[PBEsol] SrBa₂As₂O₈ [R3̄m]: average volume per atom = 15.0 A^3/atom
[GW (G0W0@PBEsol)] AlGaBeTe₄ [I4̄], (001)-plane biaxial strain: -0.8%: calculated VBM–CBM gap = 1.75 eV
[r2SCAN] ordered Ga₀.₂₅Sc₀.₇₅N [C2/m]: average volume per atom = 10.9 A^3/atom
[PBEsol+D3] ordered MgSi₁.₅Ge₀.₅O₅ [P1̄]: m_h* (harmonic average over directions) = 2.801 mₑ
[HSE06] HgCs₂GeCl₆ [Fm3̄m]: enthalpy of formation = -1.32 eV/atom
[r2SCAN] Sr2Ca4GeO8 [I4/mmm]: m_h* (harmonic average over directions) = 1.133 mₑ, Γ-point frequency of the computational cell's topmost phonon branch = 566.3 1/cm, enthalpy of mixing ΔH_mix from the Fm3̄m end members Ca₆GeO₈ and Sr₆GeO₈ = 38.26 meV/atom
[PET-OMAD-S (machine-learned potential)] Al₂InP₃ [Imm2], at p = 1 GPa: mean phonon thermal conductivity κ_ph at a temperature of 300 K = 26.66 W/m·K, orientation-averaged phonon thermal conductivity at room temperature for isotopically pure material = 26.71 W/m·K
[LDA] FeRbTe₂ [C2/c]: largest local spin magnetic moment μ_spin = 2.986 μB
[evGW0@r2SCAN] SnSiO4 [Cmmm]: calculated VBM–CBM gap = 4.87 eV
[BEEF-vdW] GaNaSe₂ [P3̄m1]: average volume per atom = 22.6 A^3/atom
[WC] GaSb₂BP₄ [Pm]: m_h* (harmonic average over directions) = 0.542 mₑ
[r2SCAN] In₆GaP₂As₅ [R3m] (remark: without LO-TO splitting): top zone-centre optical mode = 349 1/cm
[HISS] RuO2 [P42/mnm], +3% biaxial strain in the (110) plane: electronic density of states near the Fermi level (within about 0.2 eV) = 0.105 states/eV per atom
[MACE-MPA-0 (machine-learned potential)] Mg5Co [P4/mmm] (remark: doubtful: it relaxed to a cell whose proportions differ from the given one's by over 8%): elastic tensor component C44 = 30.04 GPa, VRH Poisson's ratio = 0.295, longitudinal acoustic velocity (polycrystalline average) = 5.417 km/s, speed of sound (shear waves, polycrystal) = 2.923 km/s, θ_D^el = 359.1 K
[r2SCAN] NbCuZn [P-6m2], on the lattice of NbIrZn (remark: doubtful): ab-plane unscreened plasma frequency = 2.998 eV
[r2SCAN+SOC] Nb₂B [R3m], lattice parameters set to Zr₂B values: electronic density of states near the Fermi level (within about 0.2 eV) = 0.850 states/eV per atom
[r2SCAN] NbYO₄ [P2/c]: ε(0) = 16.6
[DD-r2SCANH] β-Lu₂Si₂O₇: calculated VBM–CBM gap = 8.26 eV; vs experiment: optical gap 7.15 eV (10 K, exciton peak in synchrotron VUV luminescence excitation)
[HSE06] Mg₂GeO₄ [Imma]: calculated VBM–CBM gap = 4.95 eV; vs experiment: Mg2GeO4 (spinel, Fd-3m): optical gap 5.1 eV (film, spectroscopic ellipsometry)
[r2SCAN+D3(BJ)] GaLuTe₃ [Cmc2₁]: unit cell dimension a = 4.217 Å, length of lattice vector b = 22.30 Å, c-axis lattice parameter = 6.999 Å, density = 6.332 g/cm3, average distance from each atom to its closest neighbor = 2.689 Å, mean Lu–neighbor distance (6 nearest neighbors) = 3.006 Å
[HSE06] LiScPb2O6 [R3], +0.8% uniaxial strain along [11-20]: calculated smallest valence-to-conduction band gap at the same k-point = 2.265 eV
[PET-OMAD-S (machine-learned potential)] ZnMgK₂STe₂ [Cm]: enthalpy of formation = -0.96 eV/atom
[GW (G0W0@PBEsol)] ordered Ba₀.₂₅Sr₀.₇₅S [P4/mmm]: calculated smallest valence-to-conduction band gap at the same k-point = 3.678 eV
[PBEsol] HfWSi₂ [Imm2]: VRH Poisson's ratio = 0.377, longitudinal acoustic velocity (polycrystalline average) = 4.652 km/s, speed of sound (shear waves, polycrystal) = 2.070 km/s, θ_D^el = 277.0 K
[rVV10] MoZrS₃Te [P3m1] (remark: doubtful: two programs disagree under rVV10): electronic density of states near the Fermi level (within about 0.2 eV) = 0.508 states/eV per atom, largest local spin magnetic moment μ_spin = 0.273 μB
[PBEsol] Sr₄PN₃ [Cm]: average volume per atom = 23.8 A^3/atom
[BLYP] K3BrI2 [P-3m1]: calculated VBM–CBM gap = 3.75 eV
[PBEsol] PdRuV₆ [Pm3̄]: electronic density of states near the Fermi level (within about 0.2 eV) = 0.867 states/eV per atom, modulus of rigidity (Hill average) = 104.5 GPa, modulus of elasticity (Hill average) = 272.3 GPa, elastic tensor component C11 = 421.1 GPa, elastic tensor component C12 = 134.9 GPa, elastic tensor component C44 = 84.49 GPa
[r2SCAN] Cu₂Te₂S [C2/m], lattice parameters set to Ag₂Te₂S values (remark: doubtful: a control may not isolate what it is meant to, or may not be quite as described): electronic density of states near the Fermi level (within about 0.2 eV) = 0.553 states/eV per atom
[r2SCAN] CdSrBaSb₂ [Cmc2₁]: lowest zone-center optical phonon frequency (negative if imaginary) = 50.65 1/cm
[vdW-DF-cx] Mg3ZnO4 [P-6m2], +2% uniaxial strain along [11-20]: average volume per atom = 11.5 A^3/atom
[WC] TiZrNSe [P6̄m2] (remark: doubtful: it includes the strain energy of another functional's geometry): enthalpy of formation = -1.56 eV/atom